First-principles data

With MACE-MPA-0 (machine-learned potential), we obtain for tetragonal LuSb2O4Cl [P4/mmm] a lowest zone-centre optic mode frequency (negative when imaginary) of 72.48 cm-1.
Calculations on rhombohedral AlCuF6 [R-3] with GGA-PBEsol yield a theoretical Eg of 1.0 eV.
With HSE, we obtain for In4SbAs3Si4S4 [R3m] (remark: doubtful: it includes the strain energy of another functional's geometry) a formation energy of 0.0 eV/atom.
With HSE, we obtain for monoclinic CdZn4Se3Te2 [Cm] ((001) plane strained biaxially by +0.8%) an electron effective mass of 0.12 mₑ.
Calculations on orthorhombic FeNi3Ag [Cmcm] with PET-OMat-S (machine-learned potential) yield a formation energy of 0.2 eV/atom.
Calculations on tetragonal GaAl4P5 [I-4m2] with mTASK yield a theoretical Eg of 2.8 eV.
Calculations on hexagonal LiIO3 (lithium iodate) [P6_3] with HSE06@PBE yield a theoretical lowest direct bandgap of 4.912 eV.
With LDA, we obtain for BaAuP [P-6m2] (+1.5% uniaxial strain along [0001]) a DOS within ~0.2 eV of EF of 0.191 states/eV per atom, a strain energy Es of 1.600 meV per atom and a σ_uniaxial (tensile > 0) of 1.166 GPa.
With WC, we obtain for monoclinic BaSr2CaTe4 [P2/m] a hole eff. mass (directional harmonic avg.) of 0.355 mₑ.
Calculations on tetragonal Sr2InAg4Ga3 [P-4m2] with GGA-PBEsol yield a DOS within ~0.2 eV of EF of 0.460 states/eV per atom.
With SevenNet-0 (machine-learned potential), we obtain for cubic CoCu4In [F-43m] a V/N of 13 Å³/atom.
Calculations on monoclinic DyIBr [P2_1/m] with rVV10 yield a net spin moment of 1.4 μ_B/atom.
Calculations on hexagonal AgCu6Ge [P-6m2] with SCAN yield a DOS within ~0.2 eV of EF of 0.283 states/eV per atom.
With r2SCAN-L, we obtain for YPdGa [P-62m] (-0.8% biaxial strain in the (0001) plane) a mean in-plane stress (negative in compression) of -1.253 GPa.
With LDA, we obtain for tetragonal CrNi5Cu2 [I4/mmm] a DOS within ~0.2 eV of EF of 1.161 states/eV per atom, a spin polarization P close to the Fermi level of 30.80 % and a highest spin magnetic moment among all atomic sites of 1.201 Bohr magnetons.
With GGA-PBEsol, we obtain for InSbTe4 [P-1] a formation energy of -0.1 eV/atom.
With HSE, we obtain for tetragonal CuAlTe2 (copper aluminum ditelluride) [I-42d] ((001) plane strained biaxially by -3%) a theoretical Eg of 2.2 eV. In the lab, unstrained CuAlTe2 (I-42d) shows a band gap of 2.06 eV.
Calculations on monoclinic Sr2Cu2ZrSe5 [C2/m] (+1.5% axial strain in the [010] direction) with SevenNet-l3i5 (machine-learned potential) yield a V/N of 24 Å³/atom.
With GGA-PBEsol, we obtain for tetragonal MnFeHfGe2 [I-4m2] a DOS within ~0.2 eV of EF of 0.620 states/eV per atom, a spin polarization P close to the Fermi level of -32.29 %, a highest spin magnetic moment among all atomic sites of 2.275 Bohr magnetons, an orbital moment m_orb of the most strongly magnetic element of 0.027 Bohr magnetons, an arithmetic mean of the Voigt and Reuss shear moduli of 64.12 GPa and a modulus of elasticity (Hill average) of 170.7 GPa.
With r²SCAN, we obtain for monoclinic As3AuO6 [C2/m] (at a pressure of 2 GPa) (remark: doubtful) a hole eff. mass (directional harmonic avg.) of 0.865 mₑ.
Calculations on marcasite iron disulfide (-1.2% axial strain in the [010] direction) with TPSS yield a theoretical lowest direct bandgap of 1.361 eV.
Calculations on trigonal IrNi3Cu2 [P-3m1] with r2SCAN+rVV10 yield a net spin moment of 0.5 μ_B/atom.
With GGA-PBEsol, we obtain for orthorhombic Ti6Fe5Al [Immm] (at a pressure of 8 GPa) a DOS within ~0.4 eV of EF of 0.804 states/eV per atom.
With SCAN, we obtain for rhombohedral Fe2AsI [R3m] a net spin moment of 1.3 μ_B/atom.